Calculated properties

At the DFT-PBE level, HfAs (Fm-3m) shows a volume per atom of 20.0 A^3/atom. According to PBE0@PBE, AlGa3As4 (Cc, No. 9) has a computed electronic band gap of 2.25 eV. When Ga0.75Al0.25As (alloy, F-43m) is measured, the band gap is 1.81 eV (film, 300 K, direct, reflectivity). According to r2SCAN+rVV10, LaCrGe3 (P63/mmc, No. 194) ((0001) in-plane biaxial strain of -3%, no out-of-plane cell relaxation) (remark: doubtful) has an E(ε) − E(0) of 32.28 meV/atom and a ⟨σ∥⟩ (tension positive) of -9.709 GPa. According to HSE06@PBE, ZnSiN2 (R3m, No. 160) ((0001) biaxial strain, ε = -3%) has a computed electronic band gap of 2.22 eV. At the PET-OMAD-S (machine-learned potential) level, LaIn3Si2 (P6/mmm, No. 191) shows a c44 of 6.30 GPa. At the rev-vdW-DF2 level, Sn4C3Ge (R3m, No. 160) ((0001) biaxial strain, ε = +2.4%) shows a volume per atom of 19.6 A^3/atom. At the HSE06@PBE level, cubic double perovskite Sr2GaSbO6 shows a computed minimum direct energy gap of 2.805 eV. At the DFT (r2SCAN) level, β-Ge3N4 (P63/m) (-0.75% biaxial strain in the (0001) plane) shows a computed minimum direct energy gap of 2.832 eV. At the rigid-ion Morse (force field) level, ZnSnO3 (R32, No. 155) ((0001) biaxial strain, ε = +1%) shows a volume per atom of 11.3 A^3/atom. At the RPBE level, B2NP (P3m1) shows an incompressibility of 204 GPa. At the DFT (r2SCAN) level, Pt4SiGe3 (Pm, No. 6) shows a D(E) averaged from about 0.2 eV below to about 0.2 eV above EF of 0.239 states/eV per atom. According to DFT (LDA), MnTe (P63/mmc) (+1.2% biaxial strain in the (0001) plane) has a magnetic moment of 0.86 μB per atom. According to PET-MAD-S 1.6 (machine-learned potential), KHg2 (Imma, No. 74) (uniaxially strained by +1.2% along [100]) has an E(ε) − E(0) of 0.268 meV/atom and a stress along the uniaxial loading direction (positive for tension) of 0.229 GPa. At the DFT (r2SCAN) level, MoSb (P-6m2, No. 187) shows a D(E) averaged from about 0.2 eV below to about 0.2 eV above EF of 0.430 states/eV per atom and an average vF of 5.616 10⁵ m/s. At the DFT-PBEsol level, CdZnPt2F12 (P-1, No. 2) shows a volume per atom of 12.7 A^3/atom. At the PET-OMat-S (machine-learned potential) level, fcc Fe (Fm-3m) (remark: not the ground state) shows a polycrystalline longitudinal sound velocity of 5.152 km s⁻¹, a transverse acoustic velocity vT in polycrystalline form of 3.327 km s⁻¹ and a Debye characteristic temperature from elastic data of 499.1 K. Measurements on Fe (Im-3m) find a transverse speed of sound of 3240 m/s, or 3.24 km/s (293 K) and a Debye temperature of 464 K (single crystal, from elastic constants, from literature single-crystal elastic constants). Measurements on Fe (phase not stated) find a longitudinal speed of sound of 5950 m/s (polycrystal, 293 K, isotropic, unbounded solid).